CrNbSi6W in I4mm, tetragonal / PET-OMat-S (machine-learned potential) / K_0: 188 GPa
NbSi6TaW in P2, monoclinic / PET-OMat-S (machine-learned potential) / K_0: 191 GPa
Al2CuIr in P4/mmm, tetragonal / DFT-PBE / K_0: 165 GPa
Ga4Te2SeS in P3m1 / SevenNet-l3i5+D3(BJ) (machine-learned potential) / K_0: 27 GPa
SnMoSe2Te2 in P-6m2 / PBE+D3(BJ) / K_0: 45 GPa
CTi in Fm-3m, cubic, on the lattice of HfC / PET-OMat-S (machine-learned potential) / K_0: 94 GPa; vs experimental value: unstrained CTi (rock-salt, Fm-3m): bulk modulus 242 GPa
SrNbO3 in Pm-3m, on the lattice of SrFeO3 / DFT-PBE / K_0: 344 GPa
O3PbRu in Pm-3m, cubic, on the lattice of BaRuO3 / DFT-PBE (remark: doubtful) / K_0: 136 GPa; vs experimental value: unstrained O3PbRu (orthorhombic perovskite Pbnm, Pnma): bulk modulus 189.8 GPa (powder, 300 K, synchrotron XRD in diamond anvil cell)
IrTe2 in Pnnm, orthorhombic / PET-OMat-S (machine-learned potential) / K_0: 97 GPa; vs experimental value: IrTe2 (P-3m1): bulk modulus 132 GPa
B4FeMo4Ni in C2/m, monoclinic / SevenNet-l3i5 (machine-learned potential) / K_0: 302 GPa
BaClSbSr in P4/mmm, tetragonal, on the lattice of BaSrAsCl / DFT (r2SCAN) / K_0: 49 GPa
CdCs2O3Zn in Pc, monoclinic / SevenNet-l3i5+D3(BJ) (machine-learned potential) / K_0: 60 GPa
HfSnSi2O8 in I-4m2 / SevenNet-0 (machine-learned potential) / K_0: 202 GPa
Ge2S3Te in R-3m, rhombohedral / SevenNet-l3i5 (machine-learned potential) / K_0: 42 GPa
As3In4N in P-43m, cubic / DFT (LDA) (remark: doubtful: differences from other cells or methods may come from unequal k-meshes, smearings or other settings) / K_0: 72 GPa
BN in P-6m2, hexagonal / rev-vdW-DF2 / K_0: 140 GPa; vs experimental value: BN (4-coordinate): bulk modulus 369 GPa
Ag3FBr2 in P-3m1 / RPBE / K_0: 32 GPa
MgN2Si in P3m1, trigonal / PET-OMat-S (machine-learned potential) / K_0: 145 GPa; vs experimental value: MgN2Si (Pna21): bulk modulus 184 GPa (powder)
B2Ga3P3Sb2 in R3m, rhombohedral / PET-OMAD-S (machine-learned potential) / K_0: 83 GPa
FePd in Pm-3m, cubic / EAM (force field) (remark: not the ground state) / K_0: 170 GPa
Ag3NbSe4 in P-43m, cubic / DFT-PBE / K_0: 21 GPa
rock-salt InN in Fm-3m / RPBE / K_0: 149 GPa; vs experimental value: bulk modulus 170 GPa
GeZr in Fm-3m, cubic / DFT-PBE / K_0: 110 GPa
Fe2Ni8PdPt in P2/m, monoclinic / PET-OMat-S (machine-learned potential) / K_0: 171 GPa
C6HfSi3Zr2 in P31m, trigonal / MACE-MPA-0 (machine-learned potential) / K_0: 162 GPa
BaSrZr2O6 in Pmm2 / MACE-MPA-0 (machine-learned potential) / K_0: 143 GPa
HgS in F-43m, on the lattice of HgSe / MACE-MPA-0 (machine-learned potential) / K_0: 26 GPa; vs experimental value: unstrained HgS (phase not stated): bulk modulus 68.6 GPa
C4Hf3Si2Ti3 in P3m1, trigonal / SevenNet-l3i5 (machine-learned potential) / K_0: 176 GPa
GaN6Sc5 in C2/m, monoclinic / PET-OMAD-S (machine-learned potential) / K_0: 194 GPa
Cu / DFT (LDA) (remark: doubtful) / K_0: 199 GPa; vs experimental value: bulk modulus 140 GPa (293 K, soft)
zinc-blende GaN / PET-OMat-S+D3(BJ) (machine-learned potential) / K_0: 175 GPa; vs experimental value: GaN (4-coordinated): bulk modulus 189 GPa
PbSe2Sr in R-3m, rhombohedral / MACE-MPA-0 (machine-learned potential) / K_0: 41 GPa